Computed values

r²SCAN+D3(BJ) gives a sheet of VF4 in P21/c (1 layer) a mean nearest-neighbour distance of 1.813 Å, a thickness t measured between outermost atomic centres of 3.227 Å, a lattice constant a of 4.915 Å and a lattice parameter b of 5.326 Å.
PBE0@PBE predicts that an atomically thin sheet of orthorhombic GeS in Pnma, No. 62 (1L) has an IP of 5.6 eV. In experiments on GeS (orthorhombic layered, Pnma), the ionisation energy is 5.74 eV (XPS).
PBEsol gives ordered Sn₀.₅Si₀.₅O₂ in P2₁, No. 4 a mean bond length at the Sn site for 4-fold coordination of 2.008 Å.
LDA predicts that In2Ga2AlP5 in R3m has a hole conductivity effective mass (directional harmonic mean) of 0.199 m_0.
LDA predicts that S substituting for P (next to 6 Os and 3 Zr) in ZrOsP in P31m (1 in 9) (remark: doubtful: the average over energy may be far from the value at the Fermi level itself, and can even change the other way) has a N(E) within ~0.4 eV of E_F of 0.470 states/eV per atom.
MACE-MPA-0 (machine-learned potential) gives ordered Sn₀.₁₂₅Ge₀.₂₅Si₀.₆₂₅ in Pm, No. 6 a volume of 23 Å³ per atom.
r²SCAN+D3(BJ) predicts that I₆PbSn in R3, No. 146 has a lattice constant a of 7.629 Å, a c-axis length of 20.14 Å, a theoretical density of 5.335 g/cm³, a mean nearest-neighbour distance of 2.931 Å and an average interlayer spacing of 6.713 Å.
PBEsol predicts that a (100) slab of Hf₃Si₂ in P4/mbm, No. 127 (7.0-Å-thick slab) has a specific surface energy of 2.6 J m-2.